Simulation summary

compound  space group  method  volume [Å³/atom]  measured
rock-salt AlN  -  r2SCAN meta-GGA  8.2  AlN (P63mc): volume = 10.43 Å³/atom (diffraction)
NaLiH2Se2  Pnn2  HSE06 hybrid DFT  22.4  -
MnPt₇Ge₂  I4/mmm, No. 139  MACE-MPA-0 (machine-learned potential)  16.2  -
ordered BaSb₀.₂₅As₀.₇₅  P1, No. 1  PET-OMat-S (machine-learned potential)  36.2  -
Zr₃CoBi  P2₁/m, No. 11  r2SCAN meta-GGA  21.2  -
Cd5ZnS4TeSe  Pm  vdW-DF  28.1  -
SbTeBr  P3m1, No. 156  rVV10  33.9  -
Sn2Cd2PbSeTe4  Cmmm  PET-OMAD-S (machine-learned potential)  29.0  -
Ti₂V₄Co₅Ir  Imm2, No. 44  DFT (PBEsol)  12.4  -
RuSn  Pm-3m  r2SCAN meta-GGA  16.5  -
Mg₄NiPtS₈  C2/m, No. 12  r2SCAN meta-GGA  19.4  -
ordered Mg₀.₂₅Zn₀.₇₅O  I4/mmm, No. 139  r2SCAN meta-GGA  9.6  -
Ta₂VFe  Fm3̄m, No. 225  DFT (PBEsol)  14.3  -
TiNiSb  F4̄3m, No. 216  MACE-MPA-0 (machine-learned potential)  17.2  volume = 16.87 Å³/atom (diffraction)
BaCaSnAs₂  Cmc2₁, No. 36  r2SCAN meta-GGA  30.5  -
MgAl₂GeN₄  I4̄2m, No. 121  DFT (PBEsol)  11.1  -